alunite (KAl3(SO4)2(OH)6) by revPBE+D3 => second-order elastic constant C33 70.0 GPa, second-order elastic constant C44 46.5 GPa, second-order elastic constant C66 68.8 GPa
spinel ZnCr2S4 [No. 227] by revPBE => second-order elastic constant C33 124 GPa, second-order elastic constant C44 44.6 GPa, second-order elastic constant C66 44.6 GPa
WB4 [No. 194] by BLYP => second-order elastic constant C33 904 GPa, second-order elastic constant C44 114 GPa, second-order elastic constant C66 202 GPa
pyrite-type PtSb2 by vdW-DF-cx => second-order elastic constant C33 231 GPa, second-order elastic constant C44 48.1 GPa, second-order elastic constant C66 48.1 GPa [experimental value: C44 59 GPa (pyrite, single crystal, 298 K, ultrasonic pulse-echo)]
K2Ca(CO3)2 [No. 166] by optB86b-vdW => second-order elastic constant C33 53.8 GPa, second-order elastic constant C44 12.2 GPa, second-order elastic constant C66 42.8 GPa
scheelite-type BaMoO4 [No. 88] by r2SCAN+rVV10 => second-order elastic constant C33 89.5 GPa, second-order elastic constant C44 30.0 GPa, second-order elastic constant C66 37.2 GPa
AlB2-type ScB2 [P6/mmm] by r2SCAN+D3 => second-order elastic constant C33 406 GPa, second-order elastic constant C44 197 GPa, second-order elastic constant C66 240 GPa
ZnTe by BEEF-vdW => second-order elastic constant C33 57.9 GPa, second-order elastic constant C44 27.7 GPa, second-order elastic constant C66 27.7 GPa [experimental value: C44 30.8 GPa (cubic)]
YB6 [No. 221] by HSEsol => second-order elastic constant C33 496 GPa, second-order elastic constant C44 33.9 GPa, second-order elastic constant C66 33.9 GPa
chalcopyrite AgGaS2 [I-42d] by revPBE => second-order elastic constant C33 67.4 GPa, second-order elastic constant C44 26.8 GPa, second-order elastic constant C66 30.4 GPa [experimental value: C33 75.1 GPa (chalcopyrite), C44 24.1 GPa (tetragonal, single crystal, 298 K), C66 30.8 GPa (chalcopyrite, Brillouin scattering)]
cubic KZnF3 by r2SCAN+rVV10 => second-order elastic constant C33 153 GPa, second-order elastic constant C44 37.5 GPa, second-order elastic constant C66 37.5 GPa [experimental value: C44 38.1 GPa]
cubic CsPbCl3 [No. 221] by AM05 => second-order elastic constant C33 50.9 GPa, second-order elastic constant C44 5.2 GPa, second-order elastic constant C66 5.2 GPa [experimental value: C44 5.04 GPa (by ultrasound)]
szomolnokite (FeSO4·H2O) [C2/c] by vdW-DF2 => second-order elastic constant C33 63.0 GPa, second-order elastic constant C44 21.7 GPa, second-order elastic constant C66 28.8 GPa
TmPO4 [I41/amd] by vdW-DF3-opt2 => second-order elastic constant C33 384 GPa, second-order elastic constant C44 83.2 GPa, second-order elastic constant C66 21.2 GPa [experimental value: C44 67 GPa (zircon, earlier measurement), C66 16 GPa (zircon, earlier measurement)]
antifluorite Mg2Sn [No. 225] by optB86b-vdW => second-order elastic constant C33 76.2 GPa, second-order elastic constant C44 33.4 GPa, second-order elastic constant C66 33.4 GPa [experimental value: C44 36.6 GPa (sound velocities)]
skutterudite LaRu4P12 by r2SCAN+rVV10 => second-order elastic constant C33 322 GPa, second-order elastic constant C44 114 GPa, second-order elastic constant C66 114 GPa
AlN by r2SCAN0 => second-order elastic constant C33 400 GPa, second-order elastic constant C44 130 GPa, second-order elastic constant C66 141 GPa [experimental value: C33 389 GPa, C44 118 GPa (hexagonal, single crystal, 298 K), C66 135 GPa (wurtzite, 300 K)]
Bi2ZnB2O7 [No. 32] by revPBE => second-order elastic constant C33 148 GPa, second-order elastic constant C44 44.5 GPa, second-order elastic constant C66 42.3 GPa
Li2GeO3 [No. 36] by r2SCAN+D4 => second-order elastic constant C33 143 GPa, second-order elastic constant C44 56.4 GPa, second-order elastic constant C66 38.1 GPa
zinc-blende InSb [F-43m] by rVV10 => second-order elastic constant C33 52.5 GPa, second-order elastic constant C44 24.0 GPa, second-order elastic constant C66 24.0 GPa [experimental value: C44 30.2 GPa (cubic ZnS structure)]
rock-salt EuS by AM05 => second-order elastic constant C33 156 GPa, second-order elastic constant C44 30.1 GPa, second-order elastic constant C66 30.1 GPa [experimental value: C44 27 GPa (ultrasonic velocity)]
dolomite CaMg(CO3)2 by AM05 => second-order elastic constant C33 106 GPa, second-order elastic constant C44 38.4 GPa, second-order elastic constant C66 64.0 GPa [experimental value: C33 112.8 GPa (ultrasonic), C44 39.8 GPa (dolomite, 298 K)]
cubic Hf3N4 [I-43d] by PBE+D3 => second-order elastic constant C33 438 GPa, second-order elastic constant C44 132 GPa, second-order elastic constant C66 132 GPa
Mn2Al3Si3O11(OH)3 [P21/m] by LAK => second-order elastic constant C33 289 GPa, second-order elastic constant C44 63.7 GPa, second-order elastic constant C66 95.8 GPa